DFT results

monoclinic Y6Zn4GaSn (C2/m) / r2SCAN+SOC (remark: doubtful: it includes the strain energy of another functional's geometry) / formation energy -0.53 eV/atom
trigonal TaNbV2C2 (P3m1) / r2SCAN-L (remark: doubtful: it includes the strain energy of another functional's geometry) / formation energy -0.54 eV/atom
monoclinic Y3H3I2ClBr3 (Cm) / rVV10 / formation energy -1.70 eV/atom
monoclinic WHfSi2 (P21/m) / DFT-r2SCAN / formation energy -0.38 eV/atom
trigonal Ba3PbTa2O9 (P-3m1) / DFT-HSE06 / formation energy -2.77 eV/atom
Ir3P3I5Cl (P31m) / vdW-DF-cx (remark: doubtful: it includes the strain energy of another functional's geometry) / formation energy -0.44 eV/atom
orthorhombic Cd6SeTe5 (Pmm2) / r2SCAN+rVV10 / formation energy -0.54 eV/atom
orthorhombic Y2AgGe (Amm2) / PET-OMAD-S (machine-learned potential) / formation energy -0.65 eV/atom
RhCoPd2As2 (P-4m2) / r2SCAN+rVV10 / formation energy -0.38 eV/atom
SnB2TiS6 (R-3) / SevenNet-l3i5 (machine-learned potential) / formation energy -0.58 eV/atom
monoclinic Al2InSe2S2 (Cm) / PET-OMat-S (machine-learned potential) / formation energy -0.66 eV/atom
tetragonal SrMo2O4 (I41/amd) / DFT-r2SCAN / formation energy -2.13 eV/atom
tetragonal BeAgAuGeO4 (I-4) / DFT-PBEsol / formation energy -1.17 eV/atom
rhombohedral Ti2PdTe3Se3 (R3) / MS-PBEl (remark: doubtful: it includes the strain energy of another functional's geometry) / formation energy -0.71 eV/atom
CdHg2ZnTe2S2 (Amm2) / vdW-DF3-opt2 (remark: doubtful: it includes the strain energy of another functional's geometry) / formation energy -0.33 eV/atom
triclinic Ti2S4Br3Cl (P1) / BEEF-vdW / formation energy -1.13 eV/atom
tetragonal CuAgHgSiTe4 (I-4) / vdW-DF-cx / formation energy 0.02 eV/atom
trigonal Zr3Se5Te (P3m1) / HSE06+D3(BJ) (remark: doubtful: it includes the strain energy of another functional's geometry) / formation energy -1.45 eV/atom
cubic lithium hexafluoroniobate (Fm-3m) / DFT-PBEsol / formation energy -3.17 eV/atom
rhombohedral SrY2P (R-3m) / TPSS / formation energy -0.76 eV/atom
tetragonal Cs2MgH4 (I4/mmm) / RPA@r2SCAN / formation energy -0.34 eV/atom
monoclinic NaK2Rb2F5 (C2/m) / r2SCAN+SOC / formation energy -2.87 eV/atom
BaSrSi4 (C2221) / DFT (LDA) / formation energy -0.43 eV/atom
Sr2In3Sn (Cm) / DFT-HSE06 / formation energy -0.51 eV/atom
MoTa2W3 (Amm2) / TM (remark: doubtful: it includes the strain energy of another functional's geometry) / formation energy -0.12 eV/atom
monoclinic RhInO4 (P21/c) / DFT-r2SCAN / formation energy -1.10 eV/atom
Mn3Pb (Pm-3m) / DFT-PBEsol (remark: not the ground state) / formation energy 0.52 eV/atom
SnPtS4 (Imma) / DFT-r2SCAN / formation energy -0.51 eV/atom
orthorhombic strontium monosilicide (Pnma) / OFR2 / formation energy -0.53 eV/atom; vs experiment: SrSi (Cmcm): formation enthalpy = -103.4 kJ/mol (powder, 298 K, Knudsen effusion mass spectrometry and weight loss)
orthorhombic BaCa5Sr3Mg3 (Cmm2) / PET-MAD-S 1.6 (machine-learned potential) / formation energy -0.01 eV/atom
La2PSe (P4/mmm) / r2SCAN+D3(BJ) / formation energy -2.12 eV/atom
cubic Zn2Si (Fm-3m) / PET-MAD-S 1.6 (machine-learned potential) / formation energy 0.14 eV/atom